Simulation summary

Ba4Zr3PbO12 [Im-3m, No. 229], -0.8% uniaxial strain along [111] / AM05 / calculated E_g^dir: 2.526 eV
InAlP2 [P-4m2, No. 115], at 1 GPa / DD-r²SCANH / calculated E_g^dir: 2.330 eV; vs measured: In0.5Al0.5P (zincblende random alloy, F-43m): smallest direct gap = 2.6 eV (film, low-temperature optical absorption)